Calculated properties

TaCl4 [C2/m] | MS2 | mean atomic volume: 27.5 Å³ per atom; vs experiment: volume = 24.57 Å³/atom (diffraction)
BaHgSe2 (barium mercury selenide) [Pmc2_1] | r2SCAN+rVV10 | atomisation energy per atom: 3.46 eV per atom
lawrencite (FeCl2) [R-3m] | PBE | mean atomic volume: 24.7 Å³ per atom; vs experiment: volume = 21.91 Å³/atom (diffraction)
M-fergusonite samarium niobate | r2SCANh (remark: 4f levels left out) | computed band gap Eg: 5.07 eV; vs experiment: band gap = 4.95 eV (monoclinic fergusonite, powder, UV-vis diffuse reflectance)
Zn2PN3 [Cmc21] | optB86b-vdW | lattice parameter a: 9.346 Å | unit-cell parameter b: 5.464 Å | c-axis length: 4.965 Å; vs experiment: a = 9.378, b = 5.477, c = 4.924 Å (powder X-ray diffraction, on the paper's own axes)
antifluorite potassium oxide | r2SCAN | heat of formation: -1.16 eV per atom; vs experiment: formation enthalpy = -361.5 kJ/mol (298 K)
Hg3Se2Br2 [C2/m] | MS2 | lattice parameter a: 17.749 Å | unit-cell parameter b: 9.506 Å | c-axis length: 9.927 Å | unit-cell angle β: 90.67 °; vs experiment: a = 17.529, b = 9.408, c = 9.775 Å (on the paper's own axes)
chalcopyrite zinc silicon phosphide [I-42d] | BLYP | high-frequency dielectric constant: 10.5; vs experiment: electronic permittivity = 9.26 (in the basal plane, 300 K, infrared reflectivity)
CsBi3Se5 [Pnma] | PBE+D3 | mean atomic volume: 32.2 Å³ per atom; vs experiment: volume = 32.86 Å³/atom (293 K, diffraction)
Cs2Hg3S4 (cesium mercury sulfide) [Ibam], geometry: r2SCAN-rVV10 | G0W0 from PBE | computed Eg (direct): 3.03 eV; vs experiment: optical gap = 2.8 eV (roughly, at an unstated temperature)
MnP-type nickel monosilicide [Pnma] | MACE-MPA-0 (a learned potential that was trained on PBE), at its own relaxed structure and not DFT's | heat of formation: -0.51 eV per atom; vs experiment: formation enthalpy = -89.6 kJ/mol, or -0.464 eV/atom (298 K)
cubic Hf3N4 [I-43d] | r2SCAN | computed band gap Eg: 1.36 eV; vs experiment: band gap = 1.8 eV (at an unstated temperature, by x-ray absorption and emission)
geikielite (magnesium titanate) | r2SCAN+D4 | isotropic shear modulus: 96.7 GPa | E_iso: 246 GPa | isotropic Poisson ratio ν: 0.273 | second-order elastic constant C11: 349 GPa | second-order elastic constant C12: 148 GPa | second-order elastic constant C13: 93.0 GPa
cadmoindite (cadmium indium sulfide), structure from r2SCAN relaxation | r2SCANh | computed band gap Eg: 2.34 eV; vs experiment: band gap = 2.3 eV (spinel)
LiEuPSe4 [Ama2] | PBE | computed band gap Eg: 0.08 eV; vs experiment: optical gap = 2.0 eV (at an unstated temperature)
strontium nitrate (Sr(NO3)2) [Pa-3] | r2SCAN+D4 | isotropic shear modulus: 14.7 GPa | E_iso: 39.1 GPa | isotropic Poisson ratio ν: 0.333 | second-order elastic constant C11: 50.9 GPa | second-order elastic constant C12: 33.3 GPa | second-order elastic constant C13: 33.3 GPa; vs experiment: shear modulus = 13.8 GPa (298 K, Hill average of single-crystal elastic constants), Young's modulus = 30.9 GPa (293 K, Hill average of single-crystal elastic constants), Poisson's ratio = 0.302 (298 K, Hill average of single-crystal elastic constants), C11 = 42.55 GPa (293 K, ultrasonic), C12 = 29.21 GPa (293 K, ultrasonic)
cobalt phosphorus trisulfide (CoPS3) [C2/m] | PBE | spin moment of cobalt: 0.79 Bohr magnetons; vs experiment: ordered moment = 3.5 μB (monoclinic layered, single crystal, for Co, 10 K, single-crystal neutron diffraction)
CuV2S4 [Fd-3m] | r2SCAN0 | computed band gap Eg: 1.06 eV; vs experiment: band gap = 0 eV (spinel, a metal, no gap)
huntite-type gadolinium iron borate | HSE06 | isotropic shear modulus: 61.3 GPa | E_iso: 165 GPa | isotropic Poisson ratio ν: 0.348 | second-order elastic constant C11: 341 GPa | second-order elastic constant C12: 189 GPa | second-order elastic constant C13: 109 GPa
monoclinic lanthanum vanadate | PBE | mean atomic volume: 14.2 Å³ per atom; vs experiment: volume = 13.91 Å³/atom (diffraction)
antiperovskite MgNi3C | r2SCAN | mean atomic volume: 10.8 Å³ per atom
L12 ZrRh3 [Pm-3m] | revPBE+D3 | lattice parameter a: 3.894 Å; vs experiment: a = 3.887 Å (Cu3Au-type, rhodium-rich end of homogeneity range)
B2 nickel monoaluminide | r2SCANh | bulk elastic modulus: 181 GPa; vs experiment: bulk modulus = 166 GPa
potassium fluoride (KF) [Fm-3m] | PBE+D3 | longitudinal acoustic velocity (vL): 4.72 km s⁻¹ | shear sound velocity: 2.66 km s⁻¹ | Debye characteristic temperature: 324 K; vs experiment: longitudinal speed of sound = 4.63 km/s (NaCl structure, polycrystal, derived from elastic constants and density, VRH average), transverse speed of sound = 2.609 km/s (rock salt, 298 K, Hill average of single-crystal constants, ultrasonic pulse), Debye temperature = 336 K (calorimetric, low-temperature limit)